Computed values

1. magnesium yttrium silicide (MgY₃Si₂) (space group P4/mmm): r2SCAN volume 23.6 Å³ per atom
2. HfRhNiCu (space group Pmmm), -0.8% biaxial strain in the (001) plane: r2SCAN volume 13.7 Å³ per atom
3. lithium ruthenium fluoride (LiRuF₆) (space group P312), biaxial ε_∥ = +1%, (112̄0) plane: PBEsol+DMFT calculated band gap 1.56 eV
4. CsCl-type CoFe: r2SCAN net magnetic moment 2.41 μB per atom [expt.: saturation moment per atom = 2.42 μB (magnetization)]
5. zircon-type BiVO₄: SCAN+rVV10 formation energy -2.13 eV per atom
6. NiCN₂ (space group Cmcm): HSE12s calculated band gap 3.98 eV
7. hexagonal diamond Si, (0001) biaxial strain, ε_∥ = +1.5%, ε_⊥ = 0: LDA calculated smallest direct gap 0.773 eV [expt.: unstrained Si (Fd-3m): smallest direct gap = 3.4 eV (298 K, at Γ)]
8. lead tin sulfide (PbSnS₂) (space group C2/m): r2SCAN lowest optical phonon at the zone centre (negative if imaginary) -68.76 cm⁻¹
9. LaInGaAl2 (space group Cmcm): HSE12s volume 22.4 Å³ per atom
10. indium aluminum antimonide (InAl₃Sb₄) (space group P4̄m2): HSE06@PBE calculated smallest direct gap 1.676 eV
11. PtCuIn4 (space group I422): r²SCAN+rVV10 (remark: doubtful: it includes the strain energy of another functional's geometry) formation energy -0.27 eV per atom
12. Al₄BP₅ (space group R3m): rev-vdW-DF2 volume 19.1 Å³ per atom
13. vanadium tin telluride (V₄SnTe₈) (space group F4̄3m): SevenNet-l3i5 (machine-learned potential) lowest optical phonon at the zone centre (negative if imaginary) 42.48 cm⁻¹
14. intermetallic ScAu₂Sn (space group I4/mmm): rev-vdW-DF2 (remark: without LO-TO splitting) highest zone-center phonon frequency 160 cm⁻¹
15. wurtzite CdS (space group P63mc), +1% uniaxial strain along [0001]: r2SCAN lowest optical phonon at the zone centre (negative if imaginary) 42.63 cm⁻¹, mean electronic relative permittivity 5.409, long-wavelength refractive index (mean over directions) 2.326 [expt.: unstrained CdS (P63mc): electronic permittivity = 5.26; unstrained CdS (greenockite, P63mc): refractive index = 2.506 (at 589 nm)]
16. intermetallic CaPdAl₆ (space group P4/mmm): HSE06 density of states within about 0.2 eV of the Fermi level 0.257 states/eV per atom, shear modulus (Hill average) 38.81 GPa, Young's modulus (Hill average) 100.2 GPa, elastic constant C11 139.6 GPa, elastic constant C12 21.88 GPa, elastic constant C13 72.61 GPa
17. titanium tantalum tungsten silicide (TiTaW₂Si₂) (space group Fmm2): HSE06 volume 14.8 Å³ per atom
18. intermetallic TaTiWMo (space group P4mm): LDA density of states within about 0.2 eV of the Fermi level 1.168 states/eV per atom, mean Fermi velocity 4.778 10⁵ m/s
19. intermetallic HfAuAl (space group P6̄m2): MACE-MPA-0 (machine-learned potential) formation energy -0.56 eV per atom
20. intermetallic MgSc₂In (space group Fm3̄m): TPSS density of states within about 0.2 eV of the Fermi level 0.839 states/eV per atom, mean Fermi velocity 2.433 10⁵ m/s
21. MoCu4Al (space group Cmmm): PBEsol resistivity at 300 K 25.2 μΩ cm
22. intermetallic RhPtNiAl₃ (space group P4mm): LDA calculated band gap 0.00 eV
23. cadmium gallium sulfide (CdGa₂S₄) (space group P4̄2m): N12 calculated band gap 2.06 eV [expt.: CdGa2S4 (I-4): band gap = 3.44 eV (298 K, direct; nature of gap disputed, absorption)]
24. scandium sulfide (Sc₂S) (space group P3̄m1), +3.6% strain applied along the [11̄00] axis: PET-MAD-S 1.6 (machine-learned potential) (remark: without LO-TO splitting) highest zone-center phonon frequency 324 cm⁻¹
25. In₃YSb₂Te₆ (space group Cm): N12-SX calculated band gap 1.09 eV
26. Cd2HgZnS4 (space group Amm2): PBEsol (remark: without LO-TO splitting) highest zone-center phonon frequency 307 cm⁻¹
27. intermetallic ZrNbV₄ (space group F4̄3m), uniaxial strain ∥ [111]: +1%, transverse dimensions constant: PET-OMAD-S (machine-learned potential) lowest optical phonon at the zone centre (negative if imaginary) 130.0 cm⁻¹
28. Ru2GeAl (space group P4/mmm): r²SCAN+rVV10 volume 13.3 Å³ per atom
29. cesium gold iodide (Cs₅AuI₄) (space group I4/mmm): PBEsol volume 54.0 Å³ per atom
30. NiPtF6 (space group R-3): HSEsol volume 11.9 Å³ per atom [expt.: volume = 12.00 Å³/atom (diffraction)]
31. intermetallic RhIn₂ (space group Fm3̄m): LDA (remark: without LO-TO splitting) highest zone-center phonon frequency 174 cm⁻¹
32. manganese tin silicide (Mn₂SnSi) (space group Cmmm): PBEsol net magnetic moment 0.53 μB per atom